{"compound": "zinc-blende GaN", "space_group": "F-43m", "method": "GW (G0W0 from PBE)", "theoretical band gap [eV]": 2.74, "measured": "band gap = 3.3 eV (zincblende, low temperature)"}
{"compound": "orthorhombic PdAuAg2", "space_group": "Pmm2, No. 25", "system": "-3% biaxial strain in (001), no Poisson relaxation", "method": "PBE", "theoretical band gap [eV]": 0.00}
{"compound": "defect chalcopyrite cadmium selenogallate", "method": "PBE+D3", "theoretical band gap [eV]": 1.40, "measured": "band gap = 2.43 eV (defect chalcopyrite, 298 K)"}
{"compound": "trigonal GeSi7C8", "space_group": "P3m1, No. 156", "method": "PBE", "theoretical band gap [eV]": 1.53}
{"compound": "orthorhombic Ga3AlP2Sb2", "space_group": "I212121, No. 24", "method": "HSE06@PBE", "theoretical band gap [eV]": 0.83}
{"compound": "monoclinic AuIn", "space_group": "Cm, No. 8", "method": "r2SCAN", "theoretical band gap [eV]": 0.00, "measured": "AuIn (phase not stated): band gap = 0 eV (a metal, no gap)"}
{"compound": "orthorhombic TaW3S8", "space_group": "Pmm2, No. 25", "system": "pressurized to 8 GPa", "method": "PBE", "theoretical band gap [eV]": 0.00}
{"compound": "monoclinic Ti2V2Si3Ge", "space_group": "Pm, No. 6", "method": "optB88-vdW", "theoretical band gap [eV]": 0.00}
{"compound": "matlockite-type CaFI", "space_group": "P4/nmm, No. 129", "method": "HSE06", "theoretical band gap [eV]": 5.32}
{"compound": "hexagonal Pd6AlBBi", "space_group": "P-6, No. 174", "system": "[0001] axis strained uniaxially by -2.4%", "method": "r2SCAN", "theoretical band gap [eV]": 0.00}
{"compound": "β-disodium disulfide", "system": "under biaxial strain of -3% in the (11-20) plane", "method": "HSE06@PBE", "theoretical band gap [eV]": 2.38}
{"compound": "trigonal AgNiAl3", "space_group": "P3m1, No. 156", "method": "PBEsol", "theoretical band gap [eV]": 0.00}
{"compound": "Nb4Sb2O", "space_group": "P-6m2", "method": "LDA (VWN)", "theoretical band gap [eV]": 0.00}
{"compound": "HfZrCN", "space_group": "R3m", "system": "-2.25% biaxial strain in the (0001) plane, other dimensions held", "method": "LDA", "theoretical band gap [eV]": 0.00}
{"compound": "CdHgS2", "space_group": "R3m", "system": "-2.4% biaxial strain in the (0001) plane", "method": "revPBE", "theoretical band gap [eV]": 0.28}
{"compound": "trigonal strontium cerium oxide", "space_group": "P3m1, No. 156", "system": "under biaxial strain of -3% in the (0001) plane", "method": "HSE06", "theoretical band gap [eV]": 3.61}
{"compound": "InGaN2", "space_group": "R-3m", "method": "HSE03", "theoretical band gap [eV]": 1.29, "measured": "In0.5Ga0.5N (alloy, wurtzite, P63mc): band gap = 1.75 eV (film, 295 K, optical absorption)"}
{"compound": "CsLaCl4", "space_group": "R-3m", "system": "at 6 GPa", "method": "HSE06", "theoretical band gap [eV]": 5.97}
{"compound": "rhombohedral nickelous oxide", "space_group": "R-3m, No. 166", "method": "HSE06", "theoretical band gap [eV]": 4.65, "measured": "band gap = 4.0 eV (powder, O K-edge x-ray emission and absorption)"}
{"compound": "rhombohedral zinc tin trioxide", "space_group": "R32, No. 155", "system": "under biaxial strain of +2.4% in the (0001) plane", "method": "PBEsol+D3(BJ)", "theoretical band gap [eV]": 0.66, "measured": "ZnSnO3 (phase not stated): band gap = 3.5 eV (1e+20 carriers per cm³)"}
{"compound": "rhombohedral HfWCSi", "space_group": "R3m, No. 160", "method": "r2SCAN", "theoretical band gap [eV]": 0.00}
{"compound": "Na2O", "space_group": "P63/mmc", "method": "r2SCAN", "theoretical band gap [eV]": 2.51}
{"compound": "elemental rhodium", "method": "vdW-DF-cx", "theoretical band gap [eV]": 0.00, "measured": "band gap = 0 eV (a metal, no gap)"}
{"compound": "orthorhombic TaW4Nb3", "space_group": "Cmmm, No. 65", "system": "[001]–[010] shear strain: +4.5%", "method": "r2SCAN", "theoretical band gap [eV]": 0.00}
{"compound": "Pb3SnO4", "space_group": "Pm", "system": "-2% biaxial strain in the (001) plane", "method": "r²SCAN+rVV10", "theoretical band gap [eV]": 1.91}
{"compound": "rhombohedral KScO2", "space_group": "R-3m, No. 166", "system": "under biaxial strain of +1.6% in the (0001) plane", "method": "GW (G0W0 from PBE)", "theoretical band gap [eV]": 5.81}
{"compound": "rhombohedral B2NP", "space_group": "R3m, No. 160", "system": "under biaxial strain of +0.75% in the (0001) plane", "method": "GW (G0W0 from PBE)", "theoretical band gap [eV]": 1.37}
{"compound": "CdPb5O6", "system": "ultrathin sheet, in-plane uniaxial ε = -0.5%, ⊥ shortest lattice translation", "method": "HSE06@PBE", "theoretical band gap [eV]": 3.26}
{"compound": "cubic perovskite lanthanum iron oxide", "system": "pressurized to 2 GPa", "method": "TPSS", "theoretical band gap [eV]": 0.00}
{"compound": "tetragonal WCrO6", "space_group": "P4cc, No. 103", "system": "in the unit cell of WMoO6", "method": "PW91", "remark": "doubtful", "theoretical band gap [eV]": 0.00}
{"compound": "theta-aluminum(III) oxide", "system": "[001] axis strained uniaxially by -1%", "method": "PBEsol", "theoretical band gap [eV]": 4.59, "measured": "unstrained Al2O3 (θ, C2/m): band gap = 7.4 eV"}
{"compound": "Cr3WSb4", "space_group": "P2/m", "method": "SCAN", "theoretical band gap [eV]": 0.00}